According to DFT-r2SCAN, AmO$_{12}$Re$_{3}$ (P6$_{3}$/m) has an energy of formation of -2.05 eV per atom.

At the DFT-r2SCAN level, NiRuScSn (F$\bar{4}$3m) shows an energy of formation of -0.49 eV per atom.

According to r²SCAN+rVV10, Np$_{2}$PaRb$_{3}$S$_{6}$ (C2/m) has an energy of formation of -1.85 eV per atom.

At the DFT-r2SCAN level, CaGeSc (P4/nmm) shows an energy of formation of -0.74 eV per atom.

At the DFT-r2SCAN level, C$_{2}$IrLa (Cc) shows an energy of formation of -0.42 eV per atom.

According to DFT-r2SCAN, As$_{2}$CeLi$_{2}$ (P$\bar{3}$m1) has an energy of formation of -1.15 eV per atom.

According to r²SCAN+rVV10, Sr2Te2S5 (P-1) has an energy of formation of -1.05 eV per atom.

According to DFT-r2SCAN, Si$_{4}$Ti$_{5}$ (Pnma) has an energy of formation of -0.81 eV per atom. In the lab, Si4Ti5 (P41212) shows a formation enthalpy of -0.786 eV/atom (mass spectrometry).

According to DFT-r2SCAN, Al$_{3}$ScTh$_{2}$ (P6$_{3}$/mmc) has an energy of formation of -0.43 eV per atom.

At the DFT-r2SCAN level, AlC$_{2}$SnZr$_{4}$ (P$\bar{6}$m2) shows an energy of formation of -0.82 eV per atom.

According to DFT-r2SCAN, Mo2CrB2 (P4/mbm) has an energy of formation of -0.43 eV per atom.

According to r²SCAN+rVV10, C$_{13}$H$_{10}$N$_{2}$O$_{2}$ (P$\bar{1}$) has an energy of formation of -0.12 eV per atom.